DFT results

## Ta5Si3 (Fmmm)
r²SCAN results
cell length a: 9.235 angstrom
lattice parameter b: 9.235 angstrom
unit-cell edge length c: 11.87 angstrom

## monoclinic Zr2TiSnS8 (C2/m, #12), neutral Sn_S (next to 1 Sn and 2 Zr), calculated in a cell of 24 atoms
r²SCAN0 results
remark: doubtful: the step to a band edge, which was taken from another method's bands, may not hold here
theoretical gap between the highest occupied and lowest unoccupied levels: 0.000 eV

## chalcopyrite ZnGeAs2(110) surface, 10.2 Å thin film
r²SCAN results
valence band maximum below the vacuum level: 5.20 eV

## Na2MgSn (P63/mmc), (10-10) surface, 8.7 Å film
PBE results
vacuum work function: 2.71 eV

## alpha-quartz SiO2 (P3_221, #154), N_O, 1 out of 18
PBE+D3 results
remark: doubtful: it includes the strain energy of another functional's geometry
substitution energy E_sub: 4.90 eV

## KAlSiO4 (P31c), Ba substituting for K, 16.7% Ba
r²SCAN results
cell length a: 5.174 angstrom
unit-cell edge length c: 8.756 angstrom
⟨d_NN⟩ (dopant site, 9-fold coordination): 2.916 angstrom
volume change per atom: 0.662 %

## hexagonal Ni2PAs(11-20) surface (P-6m2, #187), 5.2 Å thin film
LDA results
DOS within ~0.2 eV of E_F: 0.675 states/eV per atom

## monoclinic Ge4SSe2Te (Pm, #6), Sb_Se (site 1 of 2), 1 out of 8
rVV10 results
substitution energy E_sub: 1.48 eV

## trigonal CdZn3S4(11-20) surface (P3m1, #156), 9.8 Å thin film
PBE results
surface energy: 0.33 J/m²

## Ta5NbN6 (P-62m), (10-10) surface, 9.0 Å film
PBEsol results
DOS within ~0.2 eV of E_F: 0.459 states/eV per atom

## tetragonal ZrN (I4/mmm, #139), neutral H_i, (001)-oriented, in-plane biaxial strain of -0.75%, supercell size 32 atoms
PBE results
DOS within ~0.4 eV of E_F: 0.309 states/eV per atom

## hexagonal SiC(10-10) surface (P6_3/mmc, #194), 4.9 Å thin film
PBE results
electron affinity (EA): 5.72 eV
measured: SiC (6H, P63mc): electron affinity 3.45 eV

## trigonal Al4Se3S (P3m1, #156), neutral v_Se (site 3 of 3), calculated in a cell of 32 atoms
PBE+D3(BJ) results
average outward displacement of the defect's nearest neighbors: -0.251 angstrom
largest displacement of a host atom: 0.263 angstrom

## orthorhombic In4AlP5(100) surface (Imm2, #44), 4.1 Å thin film
PBE results
theoretical band gap: 1.91 eV
measured: Al0.2In0.8P (P63mc): band gap 1.8 eV (nanostructure, 300 K, broad cathodoluminescence peak assigned to the shell)

## rhombohedral Na3YCl6(11-20) surface (R-3, #148), 10.5 Å thin film
PET-MAD-S 1.6 (machine-learned potential) results
surface energy: 0.32 J/m²

## tetragonal Pt5TlSi (P4/mmm, #123), neutral Pt_i, (001) biaxial strain ε = +2.25% (indexed on the ordered crystal's axes), 28 atoms per cell, elemental reference states
PBE results
remark: doubtful: it includes the strain energy of another functional's geometry
E_form: 1.73 eV